DFT results

ordered RbI0.5Br0.5 in P4/mmm, No. 123
functional: GGA-PBE
transverse speed of sound in a polycrystal: 1.292 km/s
elastic Debye temperature: 117.7 K

InBNAs in R3m, No. 160
functional: PET-OMat-S (machine-learned potential)
formation energy: -0.06 eV per atom

B1 SrO
functional: GGA-PBEsol
shear modulus (Hill average): 59.47 GPa
Young's modulus (Hill average): 147.3 GPa
elastic constant C11: 185.5 GPa
elastic constant C12: 47.92 GPa
elastic constant C44: 53.96 GPa
experiment: shear modulus 58.69 GPa (rock salt, single crystal, 298 K, Hill average from single-crystal constants, ultrasonic pulse), Young's modulus 143 GPa (cubic, polycrystal, 293 K), C11 160.1 GPa (rock salt, single crystal), C12 45 GPa, C44 59 GPa (cubic, single crystal, 300 K)

GaAlO3 in R3m, No. 160, biaxial ε∥ = +0.5%, (0001) plane
functional: PBE+D3(BJ)
volume: 10.4 Å³ per atom

YAuGe in P63mc, No. 186
functional: r2SCAN+D3(BJ)-ATM+SOC
formation energy: -0.97 eV per atom

zinc-blende GaP in F-43m, -1.2% biaxial strain in the (001) plane
functional: GFN1-xTB (tight binding)
volume: 22.2 Å³ per atom
experiment: unstrained GaP (F-43m): volume 20.24 Å³/atom (diffraction)

Cu2MoRu in P4/mmm, No. 123
functional: GGA-PBEsol
volume: 12.9 Å³ per atom

TaGe in P63/mmc, No. 194
functional: GGA-PBEsol
resistivity times mean free path, ρλ (in the basal plane): 13.34 10⁻¹⁶ Ω m²
resistivity times mean free path, ρλ (along c): 8.264 10⁻¹⁶ Ω m²